First-principles data

LaPb3 (space group Pm-3m, cubic) (under an applied pressure of 8 GPa) was studied in r2SCAN+D3(BJ), where its average volume per atom equals 26.4 Å³ per atom. Measurements on LaPb3 (Pm-3m) at ambient pressure find a volume of 29.52 Å³/atom (diffraction). Within LDA, half-Heusler YNiSb is found to have an average volume per atom of 20.0 Å³ per atom. In the lab, it shows a volume of 20.96 Å³/atom (diffraction). Within PBEsol+D3, orthorhombic SiS2 (space group Ibam, orthorhombic) (+3.6% [100] uniaxial strain) is found to have an average volume per atom of 23.0 Å³ per atom. Measurements on unstrained SiS2 (Ibam) find a volume of 24.65 Å³/atom (diffraction). Within LDA, MgLu (space group R-3m, rhombohedral) is found to have an average volume per atom of 23.6 Å³ per atom. In the lab, MgLu (Pm-3m) shows a volume of 25.89 Å³/atom (diffraction). Within PET-MAD-S 1.6 (machine-learned potential), anatase (TiO2) (biaxial ε∥ = +4.5%, (110) plane) is found to have an average volume per atom of 11.8 Å³ per atom. When unstrained TiO2 (I41/amd) is measured, the volume is 11.37 Å³/atom (298 K, diffraction). CdCl2-type CdBr2 (space group R-3m) (+1.5% uniaxial strain along [11-20]) was studied in PET-OMat-S+D3(BJ) (machine-learned potential), where its average volume per atom equals 29.4 Å³ per atom. gamma-TiAl was studied in PET-OMat-S (machine-learned potential), where its average volume per atom equals 16.2 Å³ per atom. Within PBE, rhombohedral KNbO3 (space group R3m, rhombohedral) (biaxial ε∥ = -2.25%, (0001) plane) is found to have an average volume per atom of 12.9 Å³ per atom. Experiment gives unstrained KNbO3 (P4mm) a volume of 12.98 Å³/atom (diffraction). CaZn2P2 (space group P-3m1, trigonal) was studied in PET-MAD-S 1.6+D3(BJ) (machine-learned potential), where its average volume per atom equals 18.6 Å³ per atom. In experiments on it, the volume is 19.31 Å³/atom (diffraction). AlB2-type TiB2 (space group P6/mmm, hexagonal) was studied in BLYP, where its average volume per atom equals 8.9 Å³ per atom. Experiment gives it a volume of 8.59 Å³/atom (diffraction). Within LDA, NaN3 (space group R-3m, rhombohedral) (+1% [0001] uniaxial strain) is found to have an average volume per atom of 13.3 Å³ per atom. Within PBEsol, RhCuAl2 (space group Fm-3m, cubic) is found to have an average volume per atom of 13.1 Å³ per atom. Within PBE, NiH (space group Fm-3m) is found to have an average volume per atom of 6.4 Å³ per atom. Within PET-OMat-S (machine-learned potential), HfTi3N2 (space group Amm2, orthorhombic) is found to have an average volume per atom of 13.2 Å³ per atom. zinc-blende SnC was studied in PET-OMAD-S (machine-learned potential), where its average volume per atom equals 15.9 Å³ per atom. half-Heusler ZrCoBi was studied in AM05, where its average volume per atom equals 19.2 Å³ per atom. Within RPBE, wurtzite SiC is found to have an average volume per atom of 10.7 Å³ per atom. In experiments on it, the volume is 10.34 Å³/atom (diffraction). body-centered cubic K (under an applied pressure of 2 GPa) was studied in PBE+D3(BJ), where its average volume per atom equals 51.8 Å³ per atom. Measurements on K (Im-3m) at ambient pressure find a volume of 75.62 Å³/atom (diffraction). Within PBE, A15 Nb3Os (space group Pm-3n) is found to have an average volume per atom of 17.3 Å³ per atom. In experiments on Nb3Os (Pm-3n), the volume is 16.79 Å³/atom (diffraction). Within LDA, TiSiC2 (space group P3m1, trigonal) is found to have an average volume per atom of 11.2 Å³ per atom. Al3NP2 (space group P3m1, trigonal) (biaxial ε∥ = +0.8%, (11-20) plane) was studied in PET-OMat-S (machine-learned potential), where its average volume per atom equals 17.4 Å³ per atom. Within PET-OMat-S (machine-learned potential), hcp Cd (space group P63/mmc, hexagonal) (under an applied pressure of 3 GPa) is found to have an average volume per atom of 21.2 Å³ per atom. In experiments on Cd (P63/mmc) at ambient pressure, the volume is 21.59 Å³/atom (diffraction). Within Stillinger-Weber (force field), zinc-blende CdS (space group F-43m) is found to have an average volume per atom of 24.8 Å³ per atom. Experiment gives it a volume of 24.81 Å³/atom (diffraction). Within PBEsol, VMoN2 (space group P-6m2, hexagonal) is found to have an average volume per atom of 9.1 Å³ per atom. Within PBE, zincite (ZnO) (under an applied pressure of 12 GPa) is found to have an average volume per atom of 11.5 Å³ per atom. Experiment gives ZnO (P63mc) at ambient pressure a volume of 11.90 Å³/atom (298 K, diffraction). δ′-LiAl3 was studied in SevenNet-0 (machine-learned potential), where its average volume per atom equals 16.3 Å³ per atom. Within PBE+D3, rock-salt CaS (space group Fm-3m, cubic) (biaxial ε∥ = +0.8%, (111) plane) is found to have an average volume per atom of 23.0 Å³ per atom. When unstrained CaS (Fm-3m) is measured, the volume is 23.03 Å³/atom (diffraction). Within r²SCAN, Ti2InC MAX phase is found to have an average volume per atom of 15.0 Å³ per atom. rock-salt ScN (space group Fm-3m) was studied in LDA, where its average volume per atom equals 10.9 Å³ per atom. Experimentally, it has a volume of 10.94 Å³/atom (diffraction). BeZnS2 (space group P3m1, trigonal) was studied in PET-OMAD-S (machine-learned potential), where its average volume per atom equals 16.7 Å³ per atom. Within PBE, 211 MAX phase V2AlC is found to have an average volume per atom of 12.0 Å³ per atom. Within PBEsol, TiBr2 (space group Fm-3m, cubic) is found to have an average volume per atom of 23.0 Å³ per atom.